DFT results

hexagonal Zr₆PtBiSb (space group P6̄)
functional: HSE06
incompressibility: 123 GPa

hexagonal NbTiSi (space group P6̄2m)
functional: PET-OMat-S (machine-learned potential)
incompressibility: 163 GPa

rhombohedral B₃Al₂P₄As (space group R3m)
functional: PBEsol
incompressibility: 105 GPa

orthorhombic CaIrZn (space group Imma)
functional: PBEsol
incompressibility: 114 GPa

Mg2CoZn2Cu (space group C2/m)
functional: HISS
incompressibility: 95 GPa

hexagonal TiAlC₂ (space group P6̄m2)
functional: PET-OMat-S (machine-learned potential)
incompressibility: 173 GPa

Mo2Zn (space group P-3m1)
functional: SevenNet-l3i5 (machine-learned potential)
incompressibility: 181 GPa

rhombohedral Rb₄ZnP₂ (space group R3̄m)
functional: MACE-MPA-0 (machine-learned potential)
incompressibility: 15 GPa

tetragonal manganese gallium oxide (space group I4̄)
functional: PBEsol
incompressibility: 90 GPa

tetragonal AgGa₄AlTe₈ (space group P4̄2m)
functional: LDA
incompressibility: 38 GPa

wurtzite gallium monophosphide (space group P6₃mc)
functional: PBEsol
incompressibility: 84 GPa
experiment: GaP (F-43m): bulk modulus 88.7 GPa

hexagonal LaPd₃Au₂ (space group P6/mmm)
functional: PET-OMat-S (machine-learned potential)
incompressibility: 119 GPa